Computed values

Calculations on S<sub>2</sub>Sb<sub>2</sub>Te in R-3m (-1.5% biaxial strain in the (0001) plane) with r²SCAN+D4 yield a volume of 26.6 Å³/atom.

With DFT-PBEsol, we obtain for InTaTe<sub>4</sub> in P2/c a lowest optical phonon at the zone centre (negative if imaginary) of -29.59 cm⁻¹.

Calculations on Cr3Si in Pm-3n (-1% biaxial strain in the (111) plane) with DFT-HSE06 yield a lowest optical phonon at the zone centre (negative if imaginary) of 225.9 cm⁻¹.

Calculations on Ga<sub>2</sub>NP in P4/mmm (+2.4% biaxial strain in the (001) plane) with DFT-PBEsol yield a lowest optical phonon at the zone centre (negative if imaginary) of -258.0 cm⁻¹.

With DFT-PBEsol, we obtain for Ta2WMoP4 in Amm2 a lowest optical phonon at the zone centre (negative if imaginary) of 102.8 cm⁻¹, an electron-phonon coupling constant λ of 0.214 and an electrons' mean free path at 300 K of 11.30 nm.

Calculations on AlCo<sub>10</sub>Ti in Imm2 with EAM (force field) yield a bulk modulus of 163 GPa.

Calculations on Hg<sub>5</sub>S<sub>2</sub>Te<sub>3</sub> in Imm2 with N12 yield a formation energy of -0.10 eV/atom.

Calculations on S<sub>7</sub>SeSn<sub>4</sub> in R3m with DFT (LDA) (remark: doubtful) yield a hole mass (harmonic mean over directions) of 0.850 m_e.

Calculations on RbInSe in Cmcm (-1% uniaxial strain along [010]) with DFT-r2SCAN yield an energy relative to the unstrained cell of 0.480 meV/atom and a uniaxial stress, positive in tension of -0.459 GPa.

With DSH, we obtain for CdS<sub>2</sub>Zn in P3m1 a computed band gap of 2.92 eV.

With DFT-HSE06, we obtain for HfNNb in Pmn2<sub>1</sub> a computed band gap of 0.00 eV.

With PBEsol+SOC, we obtain for MnO<sub>3</sub>Si in Pmma (remark: not the ground state) a magnetic moment of 1.00 μB/atom.

With DFT (LDA), we obtain for pyrochlore Lu<sub>2</sub>O<sub>7</sub>Ti<sub>2</sub> in Fd-3m a computed smallest direct gap of 2.537 eV.

Calculations on Ga<sub>3</sub>Mg<sub>2</sub>Ni in Pmm2 with DFT-PBEsol yield a formation energy of -0.20 eV/atom.

Calculations on CCdN<sub>2</sub> in R-3m with PET-OMAD-S (machine-learned potential) yield a volume of 13.1 Å³/atom. In experiments on CCdN2 (R-3m), the volume is 13.10 Å³/atom (diffraction).

Calculations on Ba<sub>2</sub>Er<sub>2</sub>O<sub>5</sub> in C2/m with mBEEF yield a largest spin moment on one atom of 2.775 μB.